Calculated properties

beta-K₂CO₃
functional: r2SCAN0
magnetic moment per atom: 0.00 μ_B/atom

AgCoCl₃ (silver cobalt chloride) in No. 167
functional: r2SCAN
formation energy: -0.83 eV per atom

Mg₂CdAs₂ (magnesium cadmium arsenide) in No. 8
functional: r2SCAN+rVV10
bulk modulus B: 61 GPa

Ba-Rh-Pb compound BaRh₃Pb₂ in No. 191
functional: r2SCAN
formation energy: -0.31 eV per atom

RbGeClF2 in P21/m
functional: r2SCAN+rVV10
magnetic moment per atom: 0.00 μ_B/atom

Cu₅ScS₄ (copper scandium sulfide) in No. 111
functional: r2SCAN
magnetic moment per atom: 0.00 μ_B/atom

Na₃CoO₄ (sodium cobalt oxide) in No. 2
functional: r2SCAN
magnetic moment per atom: 0.00 μ_B/atom

SrYb₂P₂O₈ in No. 166
functional: HSE06
calculated Eg (direct): 3.44 eV

Al₂CaSiO₆ in No. 5
functional: r2SCAN
calculated energy band gap: 5.50 eV

LiRuF₄ (lithium ruthenium fluoride) in No. 14
functional: r2SCAN
maximum spin polarization of the current over all directions: 0.0 %
maximal altermagnetic spin-splitting energy: 0.00 eV
avg. altermagnetic splitting ΔE_avg: 0.000 eV
E(lowest non-altermagnetic order) − E(lowest altermagnetic order): -7.3 meV per magnetic atom

MnRhAs (manganese rhodium arsenide) in No. 62
functional: r2SCAN
magnetic moment per atom: 1.26 μ_B/atom

CaF₂·6H₂O in No. 5
functional: r2SCAN+D3
volume: 8.8 Å³/atom

Cs₃TlF₆ (cesium thallium fluoride) in No. 139
functional: r2SCAN
calculated energy band gap: 3.92 eV

U-Ir-Be compound U₄Ir₇Be₆ in No. 229, without spin polarization
functional: r2SCAN
volume: 14.8 Å³/atom

chalcopyrite GaAgS₂
functional: r2SCAN+rVV10
volume: 21.2 Å³/atom
expt.: volume = 21.30 Å³/atom (diffraction)

Cr₃O₄ (chromium oxide) in No. 2
functional: HSE06
calculated Eg (direct): 4.00 eV
crystallographic density Dx: 4.82 g/cm3

Th-Au compound Th₃Au₄ in No. 148
functional: r2SCAN
formation energy: -0.72 eV per atom

alpha-Cu₂BaSe₂
functional: r2SCAN
remark: without LO-TO splitting
highest-frequency Γ mode without LO–TO splitting: 196 cm-1

BiMnOsO6 in P312
functional: r2SCAN with spin-orbit coupling, self-consistent
K (self-consistent r2SCAN+SOC): 11.40 MJ/m³
E_MCA per magnetic atom (self-consistent r2SCAN+SOC): 3.965 meV

Pb₂Th₃O₈ (lead thorium oxide) in No. 139, compare: mixture
functional: PBE against the same mixture
PBE decomposition energy Ed (compound minus competing-phase mixture): 20 meV atom⁻¹

Mg₂FeOsO₆ (magnesium iron osmium oxide) in No. 146
functional: r2SCAN
magnetic moment per atom: 0.20 μ_B/atom

Ti2TaTc in P4mm
functional: r2SCAN+rVV10
crystallographic density Dx: 9.49 g/cm3
energy of cohesion: 6.47 eV per atom
DOS(EF): 0.69 per eV per atom

LiYBiSb (lithium yttrium bismuth antimonide) in No. 129, without spin polarization
functional: r2SCAN
crystallographic density Dx: 6.93 g/cm3
energy of cohesion: 3.47 eV per atom
DOS(EF): 0.243 per eV per atom

GaSe2S4Cl3 in P-1
functional: r2SCAN+D4
magnetic moment per atom: 0.00 μ_B/atom

K2Ta2WO9 in P4mm
functional: r2SCAN
volume: 13.2 Å³/atom

L21 TiCo₂Si
functional: PBE
volume: 11.9 Å³/atom

CsPO₃ in No. 4
functional: r2SCAN
crystallographic density Dx: 3.54 g/cm3
energy above the lowest-energy combination of other phases: 18 meV atom⁻¹
energy of cohesion: 4.95 eV per atom

Sn2P2Se6 in R-3
functional: optB86b-vdW
calculated ΔE (lowest direct gap − fundamental gap, free-standing 1L): 0.31 eV
monolayer ionization potential: 5.45 eV
vacuum level difference across the freestanding monolayer: 0.00 eV
calculated Eg(monolayer) − Eg(bulk): 0.34 eV
2D magnetization M2D of a freestanding layer: 0 μB per nm²

Nb₅Si₃B in No. 193
functional: r2SCAN
crystallographic density Dx: 6.99 g/cm3
energy above the lowest-energy combination of other phases: -6 meV atom⁻¹
energy of cohesion: 6.57 eV per atom
DOS(EF): 0.46 per eV per atom

LuMg2TaO6 in R3
functional: r2SCAN
formation energy: -3.27 eV per atom

K₈Li₈Cd₃S₁₁ (potassium lithium cadmium sulfide) in No. 119, compare: mixture
functional: PBE against the same mixture
PBE decomposition energy Ed (compound minus competing-phase mixture): 38 meV atom⁻¹

RhBe in Pm-3m
functional: r2SCAN
volume: 10.6 Å³/atom